DFT results

Task: estimate the r²SCAN+rVV10 result for monoclinic ordered In$_{0.75}$Al$_{0.25}$Sb$_{0.5}$As$_{0.5}$ in Pm.
Answer: volume 29.6 Å³ per atom

Task: estimate the DFT (r2SCAN) result for monoclinic Nb$_2$Se in C2/m.
Answer: volume 20.3 Å³ per atom

Task: estimate the DFT (r2SCAN) result for Ti4Tl2C3 in P-3m1.
Answer: volume 14.2 Å³ per atom

Task: estimate the DFT (r2SCAN) result for monoclinic ordered Mg$_{0.75}$Zn$_{0.25}$In$_2$S$_4$ in P2/m.
Answer: volume 22.1 Å³ per atom

Task: estimate the DFT (r2SCAN) result for IrOs2O6 in P42/mnm.
Answer: volume 10.6 Å³ per atom

Task: estimate the DFT (r2SCAN) result for monoclinic ordered Ga$_{0.75}$Al$_{1.25}$O$_3$ in C2/m.
Answer: volume 9.6 Å³ per atom

Q: What does DFT (r2SCAN) give for TiTaAuN in P-3m1?
A: The volume is 13.9 Å³ per atom.

Q: What does r²SCAN+rVV10 give for trigonal AlMn$_2$N$_3$ in P$\bar{3}$m1?
A: The volume is 8.9 Å³ per atom.

Q: What does DFT (r2SCAN) give for tetragonal Al$_3$Rh$_4$Mo$_{23}$ in P4/nmm?
A: The volume is 15.2 Å³ per atom.

Q: What does DFT (r2SCAN) give for BiAs3O9 in P-3m1?
A: The volume is 12.2 Å³ per atom.

Q: What does DFT (r2SCAN) give for rhombohedral Zn$_3$Pt$_4$Ge$_4$ in R$\bar{3}$m?
A: The volume is 17.0 Å³ per atom.

Task: estimate the r²SCAN+rVV10 result for monoclinic Ba$_2$KGe$_3$SbSe in C2/m.
Answer: volume 31.9 Å³ per atom

Q: What does r²SCAN+rVV10 give for SnTa3S6 in P6322?
A: The volume is 20.8 Å³ per atom.

Q: What does r²SCAN+rVV10 give for trigonal SrLi$_2$O$_2$ in P$\bar{3}$m1?
A: The volume is 11.8 Å³ per atom.

Task: estimate the DFT (r2SCAN) result for orthorhombic iron monoaluminide (FeAl) in Imma.
Answer: volume 12.7 Å³ per atom
Measurements on FeAl (Pm-3m) find a volume of 12.32 Å³/atom (diffraction).

Q: What does DFT (r2SCAN) give for wurtzite-derived magnesium germanium nitride?
A: The volume is 11.7 Å³ per atom.

Task: estimate the DFT (r2SCAN) result for tetragonal Ru$_4$PrCsSiAs$_3$ in P4mm.
Answer: volume 21.4 Å³ per atom

Q: What does DFT (r2SCAN) give for orthorhombic AlGaZr in Cmmm?
A: The volume is 17.7 Å³ per atom.

Q: What does r²SCAN+rVV10 give for rhombohedral LaCsTe$_2$ in R$\bar{3}$m?
A: The volume is 42.9 Å³ per atom.

Q: What does DFT (r2SCAN) give for trigonal Al$_5$GaO$_9$ in P3c1?
A: The volume is 8.7 Å³ per atom.

Q: What does DFT (r2SCAN) give for triclinic Sb$_3$O$_6$B in P$\bar{1}$?
A: The volume is 16.5 Å³ per atom.

Q: What does DFT (r2SCAN) give for tetragonal Ru$_3$Ta$_2$Ca in P4/mmm?
A: The volume is 17.2 Å³ per atom.

Q: What does hybrid DFT (HSE06) give for triclinic Zr$_3$Ca$_2$O$_8$ in P$\bar{1}$?
A: The volume is 13.4 Å³ per atom.

Q: What does r²SCAN+U+rVV10 give for triclinic NiCuTeSe$_3$O$_{10}$ in P1?
A: The volume is 13.4 Å³ per atom.

Q: What does hybrid DFT (HSE06) give for orthorhombic perovskite barium titanium oxide?
A: The volume is 12.9 Å³ per atom.
As measured, BaTiO3 (Amm2) has a volume of 12.85 Å³/atom (diffraction).

Q: What does hybrid DFT (HSE06) give for orthorhombic zinc silicon diphosphide (ZnSiP$_2$) in Pca2$_1$?
A: The volume is 19.1 Å³ per atom.

Q: What does optB86b-vdW give for monoclinic In$_5$P$_8$S$_5$ in C2?
A: The volume is 24.5 Å³ per atom.

Task: estimate the r²SCAN+rVV10 result for rhombohedral Li$_7$Cs$_2$Sb$_3$ in R3m.
Answer: volume 27.1 Å³ per atom

Task: estimate the DFT (r2SCAN) result for monoclinic silver tungsten oxide (Ag$_2$WO$_4$) in P2$_1$/c (nonmagnetic calculation).
Answer: volume 13.5 Å³ per atom

Q: What does DFT (r2SCAN) give for BaLa3Ga4 in Pmmn?
A: The volume is 30.0 Å³ per atom.

Q: What does DFT (r2SCAN) give for LuB in Cmcm?
A: The volume is 16.6 Å³ per atom.

Q: What does hybrid DFT (HSE06) give for rhombohedral Gd$_3$O(CO$_3$)$_3$(OH) in R3?
A: The volume is 11.4 Å³ per atom.